Simulation summary

formula, space group, case, theory, remark, result, experimental value
Zn2SeTe, I-42d, "(110) surface, 18.6 Å film", HSE06, -, IP 5.98 eV, -
Ni2Co5, -, "film with its surfaces parallel to the (001) planes, ~11 Å thick ({210} of the parent cubic lattice)", AM05, -, calculated energy band gap 0.00 eV, -
(110)-oriented Hg2STe surface, I-42d, 6.6-Å-thick slab, N12-SX, doubtful: it includes the strain energy of another functional's geometry, surface formation energy 0.14 J m-2, -
w-BN, P63mc, "Ni substituting for B, 1 in 36", r²SCAN, -, calculated widest DOS gap near the Fermi level EF 3.568 eV; calculated ε(lowest unoccupied) − ε(highest occupied) 0.989 eV, "undoped BN (phase not stated): band gap = 6.4 eV (300 K, indirect)"
Mo3Ti2S10, Cm, "ultrathin sheet, 2 layers thick", r2SCAN+D3(BJ), -, cleavage energy 0.49 J m-2, -
Cs8K2Cu2O4TeS, I4/mmm, -, r²SCAN, -, conduction-band effective mass 0.51 m₀, -
Ba2YMoO6, Fm-3m, -, r²SCAN, -, average DOS within approximately ±0.4 eV of the Fermi level 0.391 states/eV per atom, -
Ti6C2NO3, C2/m, -, r²SCAN, -, average DOS within approximately ±0.4 eV of the Fermi level 0.397 states/eV per atom, -
NbCoAl, Pnma, -, N12, doubtful: it includes the strain energy of another functional's geometry, formation enthalpy -0.38 eV/atom, -
BiIn2SbTe4, P2/m, "phosphorus substituting for tellurium (P_Te) (next to 2 Bi, 3 In and 1 Sb), 1 out of 16", HSE06, doubtful: it includes the strain energy of another functional's geometry, energy of substitution 0.74 eV, -
Cu6ZrHf, Pmm2, "neutral zirconium-site vacancy (V_Zr), simulation box of 32 atoms", PBEsol, -, average DOS within approximately ±0.4 eV of the Fermi level 0.503 states/eV per atom, -
CsNiC2N2Br, I4/mmm, "neutral N vacancy, 28-atom cell", BEEF-vdW, -, total spin magnetic moment of the cell 4.938 Bohr magnetons; maximum atom-resolved spin moment 1.501 Bohr magnetons, -
GeTe, P3m1, "ultrathin sheet, 2 layers thick", HSE03+SOC, doubtful: this k-mesh is coarse for a metal, electron affinity χ 4.03 eV, "GeTe (R3m): electron affinity = 4.2 eV (2e+20 carriers per cm³, from Al-Al2O3-GeTe junction, tunnelling)"
(11-20)-oriented BiTi4N2S surface, P-6m2, 4.8-Å-thick slab, HSE06, -, average DOS within approximately ±0.2 eV of the Fermi level 0.391 states/eV per atom, -
Al2Ga3In3P8, P-4, -, LDA, -, calculated widest DOS gap near the Fermi level EF 1.436 eV; calculated ε(lowest unoccupied) − ε(highest occupied) 1.436 eV, -
InPd7, Fm-3m, "mercury substituting for indium (Hg_In), 1 out of 4", r²SCAN, -, energy of substitution 1.38 eV, -
hexagonal WO3, P6/mmm, "Hf substituting for W, 11.1% Hf", SOGGA, "doubtful: the cells may be in different spin or electronic states, so their differences needn't come from the stated change", total spin magnetic moment of the cell 0.081 Bohr magnetons; maximum atom-resolved spin moment 0.008 Bohr magnetons, -
(11-20)-oriented BeK2Rb2As2 surface, R-3m, 14.2-Å-thick slab, PBEsol, -, calculated direct band gap 0.409 eV, -
AlGaZn2La, -, "film with its surfaces parallel to the (100) planes, ~10 Å slab cut parallel to {100} of the tetragonal parent structure, with Sn occupying the outermost Al sites", HSE06, -, average DOS within approximately ±0.2 eV of the Fermi level 0.379 states/eV per atom, -
CdSnO3, P21/m, "(010) surface, 8.1 Å film", r²SCAN, -, calculated energy band gap 1.20 eV, bulk CdSnO3 (Pnma): band gap = 3.0 eV (powder)
NbRu5Al4, P4/mmm, "(110) surface, 8.6 Å film", r2SCAN+D3(BJ)-ATM, -, surface formation energy 2.67 J m-2, -
(010)-oriented IrV5 surface, Cmmm, 12.5-Å-thick slab, LDA, -, work function φ 4.44 eV, -
(111)-oriented Cd3Zr surface, Pm-3m, 12.5-Å-thick slab, HSE03, doubtful: it includes the strain energy of another functional's geometry, surface formation energy 1.13 J m-2, -
BiSbSe3, Cm, -, N12, -, conduction-band effective mass 0.15 m₀, -